Simulation summary

Within PET-OMat-S (machine-learned potential), WMoO6 (space group Fm-3m) (+3% biaxial strain in the (001) plane) is found to have a volume of 14.9 A^3/atom.
rock-salt vanadium monoxide (space group Fm-3m) was studied in GGA-PBE (remark: not the ground state; doubtful), where its magnetic moment equals 0.89 μB per atom.
CuSScSe (space group Pmm2) was studied in GGA-PBEsol, where its ΔHf equals -1.05 eV per atom.
Within GGA-PBEsol, Al3As2Sb (space group I-4m2) (remark: doubtful) is found to have an electron band mass of 0.33 m_e.
KO3RbSn2 (space group R-3m) (under biaxial strain of -0.8% in the (0001) plane) was studied in DFT-LDA, where its E_strained − E_unstrained equals 1.196 meV/atom and its avg. in-plane stress (+ = tension) equals -0.941 GPa.
LiNaS2 (space group P3m1) (under biaxial strain of -0.75% in the (0001) plane) was studied in WC, where its harmonic mean of the directional hole effective masses equals 1.384 m_e.
Within DFT-LDA, Al2FeMnSn2 (space group P-4m2) (under biaxial strain of -3.6% in the (001) plane) is found to have a magnetic moment of 0.41 μB per atom.
H2KLiO2 (space group Amm2) (under an applied pressure of 6 GPa) was studied in GGA-PBE, where its computed Eg^dir equals 3.605 eV.
CdZnSeTe (space group P3m1) (-1% biaxial strain in the (0001) plane) was studied in PET-OMat-S (machine-learned potential), where its lowest zone-centre optic mode frequency (negative when imaginary) equals 34.18 1/cm.
rock-salt HgTe (space group Fm-3m) was studied in GGA-PBEsol, where its volume equals 27.1 A^3/atom. Measurements on HgTe (F-43m) find a volume of 33.70 Å³/atom (diffraction).
MgNbO6Ta (space group P42nm) (under biaxial strain of +1.5% in the (001) plane) was studied in GGA-PBEsol, where its unit cell dimension a equals 4.797 Å, its cell length c equals 9.085 Å, its crystallographic density Dx equals 6.263 g/cm³, its mean distance to the closest neighbouring atom equals 1.991 Å, its shortest bond length from Mg to its first coordination sphere equals 2.112 Å and its maximum distance from Mg to its first-shell neighbors equals 2.117 Å.
Within HSE, lanthanum yttrium oxide (space group P3m1) is found to have a computed band gap of 5.50 eV.
Within optB88-vdW, MoTe4W (space group Pm) is found to have a DOS within ~0.4 eV of EF of 0.316 states/eV per atom.
Within GGA-PBEsol, a free-standing 2D crystal of S2SeSn4Te (in the Ge4S2SeTe lattice) is found to have a harmonic mean of the directional hole effective masses of 0.209 m_e.
A sheet of WMoSe4 (+3.6% uniaxial strain in its plane, at right angles to a shortest lattice vector, other dimensions held) was studied in LAK, where its ionization potential equals 5.43 eV.
Within PET-MAD-S 1.6 (machine-learned potential), 4H-silicon carbide (space group P63mc) (P63mc starting geometry (form 1)) (remark: doubtful: it includes the strain energy of another functional's geometry) is found to have an E − E(P-6m2) of -516.9 meV/atom.
NbP (space group I41md) was studied in PET-OMat-S (machine-learned potential), where its ΔHf equals -0.98 eV per atom.
trirutile-type magnesium tantalate was studied in HSE06@PBE, where its computed Eg^dir equals 4.809 eV. Experiment gives MgTa2O6 (P42/mnm) a band gap of 4.28 eV (absorption edge in optical transmission).
rock-salt vanadium carbide (space group Fm-3m) was studied in SCAN, where its volume equals 8.9 A^3/atom. In experiments on VC (Fm-3m), the volume is 9.14 Å³/atom (diffraction).
Within GGA-PBE, AuCuSb (space group P4/nmm) is found to have a DOS within ~0.2 eV of EF of 0.318 states/eV per atom.
BiO6ScSn2 (space group Imm2) (under biaxial strain of -4.5% in the (001) plane) was studied in PET-OMat-S+D3(BJ) (machine-learned potential), where its E_strained − E_unstrained equals 38.55 meV/atom and its avg. in-plane stress (+ = tension) equals -8.775 GPa.
Within rev-vdW-DF2, NbPtS2Se2 (space group P-6m2) is found to have a ΔHf of -0.57 eV per atom.
CaI6Pb2 (space group P3m1) was studied in r²SCAN+D3(BJ), where its harmonic mean of the directional hole effective masses equals 0.937 m_e.
Within GGA-PBEsol, NbVW2 (space group P2/m) is found to have a DOS within ~0.2 eV of EF of 0.782 states/eV per atom.
Within GGA-PBE, HgO3Si (space group C2/m) (under an applied pressure of 2 GPa) is found to have a unit cell dimension a of 14.54 Å, a b-axis length of 2.826 Å, a cell length c of 5.950 Å, a crystallographic density Dx of 7.703 g/cm³, a mean distance to the closest neighbouring atom of 1.842 Å and a shortest bond length from Si to its first coordination sphere of 1.717 Å.
Within SCAN, ReSe3TaTe (space group P3m1) (under an applied pressure of 3 GPa) is found to have a DOS within ~0.2 eV of EF of 0.568 states/eV per atom.
Si3Sn2 (space group Imm2) (+1% (100) biaxial strain, out-of-plane dimension fixed) was studied in MACE-MPA-0 (machine-learned potential), where its E_strained − E_unstrained equals 2.466 meV/atom and its avg. in-plane stress (+ = tension) equals 1.488 GPa.
Within HSE, FeSi-type ruthenium monosilicide (space group P213) (remark: doubtful: the step to a band edge, which was taken from another method's bands, may not hold here) is found to have a computed band gap of 0.61 eV. Measurements on it find a band gap of 0.31 eV (activated resistivity).
Within GGA-PBE, Ti3PtSi4 (space group P21/m) is found to have a unit cell dimension a of 6.713 Å, a b-axis length of 3.711 Å, a cell length c of 9.641 Å, a crystallographic density Dx of 6.241 g/cm³, a mean distance to the closest neighbouring atom of 2.488 Å and an angle between the a and c axes of the conventional cell of 92.22 degrees.
Within GGA-PBE, AgClInP (space group P-6m2) is found to have a volume of 26.5 A^3/atom.
Within GGA-PBEsol, a sheet of Ge2PBr is found to have a lowest zone-centre optic mode frequency (negative when imaginary) of 43.10 1/cm.
Within PET-OMAD-S (machine-learned potential), lutetium tantalate (space group I41/amd) (remark: without LO-TO splitting) is found to have a highest optical phonon frequency at Γ of 890 1/cm.